DFT results

- Li5GaO4 (P2/m): G0W0+BSE Eb (lowest direct exciton) 0.819 eV, energy of the first bright exciton 5.726 eV, refractive index at 589 nm including excitonic effects 1.810
- rhombohedral KNbO3 (R3m, No. 160): HSE06+BSE Eb (lowest direct exciton) 0.587 eV, energy of the first bright exciton 4.045 eV, refractive index at 589 nm including excitonic effects 2.361 [lab value: KNbO3 (Amm2): refractive index = 2.23]
- scheelite-type HfSiO4 (I41/a): HSE06+BSE Eb (lowest direct exciton) 0.872 eV, energy of the first bright exciton 5.995 eV, refractive index at 589 nm including excitonic effects 2.053
- ZnC4H4S4 (C2, No. 5): HSE06+BSE Eb (lowest direct exciton) 1.345 eV, energy of the first bright exciton 2.243 eV
- O4SiZr (I41/amd, No. 141): HSE06+BSE Eb (lowest direct exciton) 0.903 eV, energy of the first bright exciton 5.810 eV, refractive index at 589 nm including excitonic effects 2.039 [lab value: refractive index = 1.92 (zircon, visible light)]
- F6Li2Sn (P-31m, No. 162): HSE06+BSE Eb (lowest direct exciton) 2.443 eV, energy of the first bright exciton 5.743 eV, refractive index at 589 nm including excitonic effects 1.536
- BiCl6KMg (P312, No. 149): HSE06+BSE Eb (lowest direct exciton) 1.240 eV, energy of the first bright exciton 3.810 eV, refractive index at 589 nm including excitonic effects 1.996
- NaLiAu2F8 (C2/m), +1.2% biaxial strain in the (001) plane: G0W0+BSE Eb (lowest direct exciton) 4.698 eV
- Cl6Rb2Si (Fm-3m, No. 225): HSE06+BSE Eb (lowest direct exciton) 1.508 eV, refractive index at 589 nm including excitonic effects 1.806
- rock-salt OSr, +1.5% uniaxial deformation along [001]: HSE06+BSE Eb (lowest direct exciton) 0.434 eV, energy of the first bright exciton 4.396 eV, refractive index at 589 nm including excitonic effects 2.071 [lab value: unstrained OSr (rock-salt, Fm-3m): refractive index = 1.87 (at 589 nm)]
- Ba2F6Zn (P-3m1, No. 164), +1.5% uniaxial deformation along [0001]: HSE06+BSE Eb (lowest direct exciton) 1.708 eV, refractive index at 589 nm including excitonic effects 1.655
- ordered Ba0.5Sr0.5WO4 (I-4, No. 82): HSE06+BSE Eb (lowest direct exciton) 1.974 eV, energy of the first bright exciton 4.521 eV, refractive index at 589 nm including excitonic effects 1.942
- θ-Al2O3 (C2/m, No. 12), -2% (001) biaxial strain: HSE06+BSE Eb (lowest direct exciton) 0.541 eV, energy of the first bright exciton 6.614 eV, refractive index at 589 nm including excitonic effects 1.765 [lab value: unstrained Al2O3 (R-3c): exciton binding = 0.13 eV (from a model of the critical points, by vacuum ultraviolet spectroscopy); unstrained Al2O3 (phase not stated): refractive index = 1.76 (at 500 nm, bulk)]
- Br6CsPbSb (P312, No. 149): HSE06+BSE Eb (lowest direct exciton) 0.964 eV, energy of the first bright exciton 2.738 eV
- GaNbO4 (P2/c, No. 13): HSE06+BSE Eb (lowest direct exciton) 0.477 eV, refractive index at 589 nm including excitonic effects 2.367
- O4SbSc (C2/m, No. 12): HSE06+BSE Eb (lowest direct exciton) 0.996 eV, energy of the first bright exciton 4.168 eV, refractive index at 589 nm including excitonic effects 1.924
- AgF6GeTl (P312, No. 149): HSE06+BSE Eb (lowest direct exciton) 2.460 eV, refractive index at 589 nm including excitonic effects 1.659
- SrAl2Si2O8 (P-3): HSE06+BSE Eb (lowest direct exciton) 1.010 eV, energy of the first bright exciton 5.814 eV, refractive index at 589 nm including excitonic effects 1.660 [lab value: SrAl2Si2O8 (phase not stated): refractive index = 1.586 (at 589 nm, greatest principal value, synthetic fibres, feldspar structure uncertain)]
- O8SnSrV2 (P-3m1, No. 164), -3% (11-20) biaxial strain: HSE06+BSE Eb (lowest direct exciton) 1.730 eV, energy of the first bright exciton 3.815 eV, refractive index at 589 nm including excitonic effects 1.968
- GeO4Ti (P2/c, No. 13), same cell size and shape as SnGeO4: HSE06+BSE Eb (lowest direct exciton) 0.490 eV, refractive index at 589 nm including excitonic effects 2.448
- hexagonal La2O3 (P-3m1, No. 164), applied [1-100]–[0001] shear of +1.8%: HSE06+BSE (remark: doubtful) Eb (lowest direct exciton) 0.491 eV, refractive index at 589 nm including excitonic effects 2.204 [lab value: unstrained La2O3 (P-3m1): refractive index = 2.03 (at 589 nm, only one index listed)]
- CdMg4O5 (I-4m2), +6.75% shear strain between [001] and [100]: HSE06+BSE Eb (lowest direct exciton) 0.778 eV, energy of the first bright exciton 2.539 eV
- scheelite-type O4VY, -2% uniaxial deformation along [001]: HSE06+BSE Eb (lowest direct exciton) 0.993 eV, energy of the first bright exciton 3.720 eV, refractive index at 589 nm including excitonic effects 2.280 [lab value: unstrained O4VY (tetragonal, I41/amd): refractive index = 2.1 (single crystal, average index)]
- AlO4V (F-43m, No. 216): G0W0+BSE Eb (lowest direct exciton) 2.836 eV, energy of the first bright exciton 4.219 eV, refractive index at 589 nm including excitonic effects 1.600